DFT results

r2SCAN+rVV10 gives wurtzite ZnO with Sr on 8.33% of the cation sites (stress-free, one quasi-random Zn44Sr4O48 cell) (remark: not checked against measurements) a √(C$_{33}$^D/ρ) of 6.15 km/s. ωB97X-D3(BJ) predicts that gaseous Fe(CO)(NO) (name: carbonyl(nitrosyl)iron) has a zero-point energy correction of 0.392 eV, a lowest harmonic vibrational wavenumber of 66 cm^-1 and a maximum harmonic vibrational wavenumber of 2113 cm^-1. RPBE-D3//r2SCAN+rVV10 predicts that AsH3 adsorbed on α-cristobalite SiO2(101) with 4.9 Si-CH3 per nm² (coverage 0.61 per nm², intact) (remark: not checked against measurements) has an adsorption energy E$_{ads}$ (negative = exothermic) of -0.21 eV. ωB97M-V/C-PCM//B3LYP-D4 with no outer waters and a literature proton hydration energy gives the aqueous equilibrium [Cu(C2H7NO)(H2O)4]²⁺ ⇌ [Cu(C2H7NO)(OH)(H2O)2]⁺ + H2O + H⁺ (ligand, in any protonation state: ethanolamine) (remark: the same calculation in ωB97M-V/SMD missed its lab check) a negative base-10 logarithm of the acid dissociation constant at 25 °C of 4.7. HSE06 on r2SCAN geometries gives C2/m β-Ga$_{2}$O$_{3}$ with 8.33% La-for-Ga substitution (3.2×10²¹ dopants per cm³) (periodic array of neutral dopants, site beside 6 O, at the undoped r2SCAN lattice, no spin-orbit coupling) (remark: not checked against measurements) a free carriers per dopant in the host bands of 0.00 and a calculated undoped host band gap of 4.151 eV. ωB97X-D3(BJ) predicts that gaseous InEt3 (name: triethylindium) has a zero-point energy correction of 5.271 eV. rev-vdW-DF2//r2SCAN+rVV10 gives the reaction CH3* + H* → CH4(g) (recombinative desorption) at two bonded surface atoms (Ga-CH3 and N-H) on otherwise clean GaN(10-10), with one Al atom in the nearest like top site that isn't bonded to the site (1.32 nm² cell) (remark: not checked against measurements) a reaction energy including product desorption of 1.50 eV, a reaction energy ΔE before by-product desorption, products adsorbed of 1.31 eV and an energy needed to release the adsorbed product into the gas phase of 0.19 eV. transition-state theory on optB88-vdW//r2SCAN+rVV10 gives tetrakis(dimethylamido)hafnium adsorbed on a full inhibitor layer of trimethoxy(propyl)silane (bound by Si(nPr)(OMe)3 + H* → SiC5H13O2* + CH4O; 2.5 per nm²) on a-HfO$_{2}$ with an OH site density of 6.7 sites/nm² (1.19 nm² cell, gas at 10 Pa) (remark: not checked against measurements; one patch of a glass that a learned potential made; with estimated vibrations) a log10 of the equilibrium fractional coverage by the intact molecule at 250 °C, ignoring reactions of -7.3. DFT (r2SCAN) predicts that hexagonal silicon carbide [P6$_{3}$mc] (4H polytype, in tension along [0001], other stresses relaxed) has a lateral strain normal to both the tensile axis and [2$\bar{1}$$\bar{1}$0] at 15% elongation of -0.4 %, a lateral strain normal to both the tensile axis and [2$\bar{1}$$\bar{1}$0] at 16.2% elongation of -0.4 % and a lateral strain normal to both the tensile axis and [2$\bar{1}$$\bar{1}$0] at 17.5% elongation of -0.3 %. RPBE on r2SCAN geometries gives Ru monovacancy in a-Ru$_{50}$Ta$_{50}$ (mean over sites) (remark: not checked against measurements; a learned potential made the glass; only 2 sites gave a value; sites were chosen for an easy hop of the host's atom) a vacancy formation energy with μ_Ru = E$_{bulk}$(Ru) of 2.04 eV. rev-vdW-DF2 gives SiH3N(C(CH3)(NCH3))(CH3) adsorbed on Ru/Si-terminated CsCl-type RuSi(110) (remark: this method missed its lab check; some starts fell apart, so it may be short-lived) an E$_{ads}$ (negative if bound) of -2.29 eV and an E$_{f}$ (vs. CH$_{4}$(g), NH$_{3}$(g), SiH$_{4}$(g), H$_{2}$(g)) of 1.98 eV. r2SCAN+rVV10 predicts that the reaction [C2H4O]H* + MoO2Cl2 → [C2H4O]MoO2Cl* + HCl at a full inhibitor layer of ethanol (bound by EtOH → C2H5O* + ½ H2; 4.2 per nm²), less one molecule per cell, on bare Pt(111) (1.67 nm² cell) (remark: not checked against measurements; a higher saddle may lie on the way; a lower path may exist; an unconfirmed saddle) has a TS energy relative to separated reactants of 0.03 eV and an E$_{TS}$ − E$_{IS}$, with the adsorbed state as initial state (IS) of 1.15 eV. a collision-limit estimate on ωB97M(2)//PBE0-D3(BJ) with Lindemann falloff predicts that the gas-phase reaction SiHBr3 → SiBr3 + H (remark: not checked against measurements) has a log k upper limit (base 10, k in s⁻¹) at 300 °C and 100 Pa N$_{2}$ of -18.1. harmonic transition-state theory on RPBE//rev-vdW-DF2 predicts that the reaction Hf(N(CH3)2)2(NH)* → Hf(N(CH3)2)(NH)* + N(CH3)2* on Hf/N-terminated HfN(100) (remark: the program warned about an electronic state) has a lg(k$_{fwd}$/s⁻¹) at 200 °C of -1.7, a lg(k$_{fwd}$/s⁻¹) at 300 °C of 0.9, a lg(k$_{fwd}$/s⁻¹) at 400 °C of 2.7 and a log10(k$_{rev}$/s⁻¹) at 300 °C, per site at unit coverages of -0.3. B2GP-PLYP-D3(BJ)//ωB97X-D3(BJ) gives the dissociative attachment process e + RuH(CO)$_{3}$ → H + Ru(CO)$_{3}$⁻ in the gas phase (remark: not checked against measurements) a thermochemical threshold at 0 K of 0.33 eV. HSE06 ΔSCF gives a Ga atom (bonded to 3 N at 1.98 to 2.11 Å and 1 Ga at 2.68 Å; 1.8 Å from the defect's centre; 5.9 Å into the Al0.25Ga0.75N from the interface at the Ga face (0001) of Al0.25Ga0.75N) at an N vacancy (charge -1; 6.1 Å into the Al0.25Ga0.75N from the interface at the N face (000-1) of Al0.25Ga0.75N) in a stack of Al2O3 on Al0.25Ga0.75N(0001) (remark: atoms' shifts narrowly missed their lab check; one small model of the interface; the glass has partly ordered) a ΔBE (Ga 2p, same atom, with defect minus without) of -0.91 eV. detailed balance with unit sticking on r2SCAN+rVV10//rev-vdW-DF2 predicts that the ring species CH$_{2}$CH$_{2}$CH$_{2}$CHCH adsorbed on TiSi(210) with Si as the outermost layer (b axis shortest, a axis longest) (remark: the same calculation in rev-vdW-DF2 missed its lab check on binding energies) has a log10(k$_{d}$/s⁻¹) for desorption at 200 °C of 8.0, a log10(k$_{d}$/s⁻¹) for desorption at 300 °C of 9.5 and a log10(k$_{d}$/s⁻¹) for desorption at 400 °C of 10.5. LAK on r2SCAN geometries gives SiGe (F-43m) with In on 1.56% of the Ge sites (3.7×10²⁰ cm⁻³) (ordered alloy, periodic array of neutral dopants, at the undoped r2SCAN lattice, no spin-orbit coupling) (remark: the same calculation in HSE06 missed its lab check) a calculated doped-minus-undoped band gap difference using the host-like band edges of -0.088 eV. ωB97X-D3(BJ) predicts that gaseous WF3Cl3⁺ (doublet, cation of: trichlorotrifluorotungsten) has a Hirshfeld charge of the tungsten atom of 0.86 e, a lowest net atomic charge on F from Hirshfeld population analysis of -0.11 e, a most positive Hirshfeld charge on a single F atom of -0.08 e, a lowest net atomic charge on Cl from Hirshfeld population analysis of 0.14 e, a most positive Hirshfeld charge on a single Cl atom of 0.16 e and a Hirshfeld spin density on W of 0.00. DFT (r2SCAN) gives cubic tantalum metal [Im$\bar{3}$m] (in uniaxial strain normal to (111), lateral lattice held) (remark: past the first instability in r2SCAN) an energy relative to the unstrained structure at 45% tensile strain of 1410.8 meV/atom, an energy relative to the unstrained structure at 48% tensile strain of 1533.9 meV/atom, an energy relative to the unstrained structure at 51% tensile strain of 1656.1 meV/atom and an energy relative to the unstrained structure at 54% tensile strain of 1777.1 meV/atom. r2SCAN+rVV10 predicts that Gd,Ce-codoped polar orthorhombic (Pca2_1) Hf$_{0.5}$Zr$_{0.5}$O$_{2}$ with Gd on 6.25% and Ce on 3.12% of the cation sites and compensating vacancies on 1.56% of the O sites (stress-free, one quasi-random Zr15Hf14Gd2CeO63 cell, uniform polarization reversal with oxygen crossing the cation planes, through Pbcm) (remark: this method missed its lab check; real films switch at far lower fields) has an intrinsic E$_{c}$ from the steepest slope of the path (forward) of 14.9 MV/cm and a theoretical intrinsic coercivity from the steepest slope of the polarization-reversal path, backward of 20.6 MV/cm. HSE06 on r2SCAN+rVV10 geometries predicts that wurtzite AlN alloyed with Mg and Ta at 33.3% and 16.7% of the cation sites, respectively (stress-free, one quasi-random Al24Mg16Ta8N48 cell, uniform polarization reversal through the layered hexagonal structure) (remark: not checked against measurements) has a switching barrier E$_{b}$ of 19.6 meV per formula unit. Experiment gives GaZr2 (I4/mcm) a = 6.708, c = 5.437 Å (diffraction). DFT (r2SCAN) gives tetragonal GaZr$_{2}$ [I4/mcm] a length of lattice vector a of 6.704 Å and a c-axis lattice parameter of 5.438 Å. DFT (r2SCAN) predicts that an O atom (bonded to 2 In and 2 Zn at 1.87 to 2.49 Å) in amorphous phase of In-Ga-Zn-O with 5:1:3 cation stoichiometry (defect-free, quenched sample 2) (remark: such values missed their lab check; a learned potential made the glass) has a NQCC C_Q for ¹⁷O of -2.23 MHz and a η (EFG) of 0.28.